{"formula": "BaAu2P4", "sg": "Fddd", "xc": "HSE06 hybrid DFT", "calculated smallest direct gap [eV]": 1.147}
{"formula": "monoclinic Hf4PtS10", "sg": "C2/m, #12", "case": "two-dimensional structure, N = 2 layers", "xc": "rVV10", "calculated smallest direct gap [eV]": 1.308}
{"formula": "Ba2AuSb", "case": "thin film exposing the (110) face, ≈12-Å-thick layer, indices in the ordered crystal's lattice basis", "xc": "sX-LDA", "calculated smallest direct gap [eV]": 0.744}
{"formula": "orthorhombic Ag2H2F5(100) surface", "sg": "Immm, #71", "case": "thickness t = 7.1 Å", "xc": "DFT-LDA", "calculated smallest direct gap [eV]": 0.514}
{"formula": "orthorhombic GaAl2P3(010) surface", "sg": "Cmc21, #36", "case": "thickness t = 10.0 Å", "xc": "rMGGAC", "remark": "doubtful: the run may have ended in a false, metastable or unconverged electronic or spin state", "calculated smallest direct gap [eV]": 2.501}
{"formula": "monoclinic YAgS2(100) surface", "sg": "P2/m, #10", "case": "thickness t = 13.0 Å", "xc": "HISS", "calculated smallest direct gap [eV]": 3.568}
{"formula": "monoclinic WMoSSe3", "sg": "P2/m, #10", "case": "two-dimensional structure, N = 2 layers", "xc": "HSE06+D3", "calculated smallest direct gap [eV]": 1.925}
{"formula": "monoclinic AsP3", "sg": "Cm, #8", "case": "two-dimensional structure, N = 2 layers", "xc": "HSE06+D3(BJ)", "calculated smallest direct gap [eV]": 1.739}
{"formula": "TlI-type TlBr", "case": "two-dimensional structure, N = 2 layers", "xc": "HSE06 hybrid DFT", "calculated smallest direct gap [eV]": 3.271, "experiment": "bulk TlBr (CsCl structure, Pm-3m): smallest direct gap = 3.02 eV (4.2 K, X6+ to X6-)"}
{"formula": "orthorhombic MgHg2SSe2", "sg": "Cmc21, #36", "xc": "HSE12", "calculated smallest direct gap [eV]": 1.530, "directional harmonic mean hole mass ⟨1/m_h*⟩⁻¹ [m_0]": 0.337}
{"formula": "rhombohedral Cs4BeP2(11-20) surface", "sg": "R-3m, #166", "case": "thickness t = 14.9 Å", "xc": "HSE06 hybrid DFT", "calculated smallest direct gap [eV]": 1.085}
{"formula": "monoclinic YO2", "sg": "C2/m, #12", "xc": "DFT-LDA", "calculated smallest direct gap [eV]": 3.969}
{"formula": "triclinic LuMoO4Cl(001) surface", "sg": "P-1, #2", "case": "thickness t = 13.0 Å", "xc": "mTASK", "calculated smallest direct gap [eV]": 3.718}
{"formula": "monoclinic IrSiTe", "sg": "P21/c, #14", "xc": "HSE12s", "calculated smallest direct gap [eV]": 1.763}
{"formula": "orthorhombic Bi2Se2Te(100) surface", "sg": "Immm, #71", "case": "thickness t = 10.6 Å", "xc": "DFT-LDA", "calculated smallest direct gap [eV]": 0.386, "experiment": "bulk Bi2Se2Te (alloy, R-3m): band gap = 0.25 eV (ARPES at 10-80 K)"}
{"formula": "monoclinic SrAg2Te2(110) surface", "sg": "C2/c, #15", "case": "thickness t = 9.7 Å", "xc": "DFT (PBEsol)", "calculated smallest direct gap [eV]": 0.970}